First-principles data

beta-Ge3N4 (0001) (P63/m, No. 176), 7.7 Å thick film | RPBE+D3 | calculated Eg (direct): 0.902 eV
monoclinic Ge2Si3 (C2/m, No. 12) | PBE0@PBE | calculated Eg (direct): 1.827 eV
orthorhombic GeSiO4 (Cmmm, No. 65) | hybrid DFT (HSE06) | calculated Eg (direct): 4.571 eV
rhombohedral lead magnesium selenide (PbMgSe2) (R-3m, No. 166), (11-20) slab, 8.1 Å thick film | HSE06@PBE | calculated Eg (direct): 2.518 eV
trigonal AlGaNP (11-20) (P3m1, No. 156), 5.2 Å thick film | hybrid DFT (HSE06) | calculated Eg (direct): 2.427 eV
trigonal MoSSe (P-3m1, No. 164), sheet, number of layers: 5 | HSE06@PBE | calculated Eg (direct): 2.215 eV
trigonal aluminum indium gallium arsenide (AlIn2Ga3As6) (P31m, No. 157), (10-10) slab, 18.4 Å thick film | HSE06@PBE | calculated Eg (direct): 1.331 eV
orthorhombic silver indium sulfide (AgInS2) (Pna21, No. 33), (010) slab, 8.2 Å thick film | HSE06@PBE | calculated Eg (direct): 2.322 eV [lab value: bulk AgInS2 (Pna21): band gap 1.94 eV (powder, diffuse reflectance)]
α-quartz GeO2 | hybrid DFT (HSE06) | calculated Eg (direct): 5.141 eV [lab value: band gap 6.6 eV (hexagonal, quartz type)]
BeHg2Zn2Te5 (R3m), (11-20) surface, 6.6 Å film | DFT (PBE) | calculated Eg (direct): 1.244 eV
rock-salt ZnO (001), 12.8 Å thick film | PBE0@PBE | calculated Eg (direct): 4.490 eV [lab value: bulk ZnO (P63mc): band gap 3.2 eV (300 K)]
CdS, (11-20) film, about 8 Å thick | DFT (LDA) | calculated Eg (direct): 1.636 eV
monoclinic HgCd2S2Se (010) (Cm, No. 8), 4.1 Å thick film | DFT (LDA) | calculated Eg (direct): 1.613 eV
tetragonal GaPSe4 (100) (I-4, No. 82), 6.0 Å thick film | HSE06@PBE | calculated Eg (direct): 2.519 eV
tetragonal Li3PS4 (100) (I-42m, No. 121), 13.9 Å thick film | PW91 | calculated Eg (direct): 2.205 eV
3R-WS2, sheet, thickness 1 layer | DFT (LDA) | calculated Eg (direct): 1.889 eV [lab value: bulk WS2 (3R, R3m): smallest direct gap 2.06 eV (77 K, A exciton transition energy, exciton binding not added)]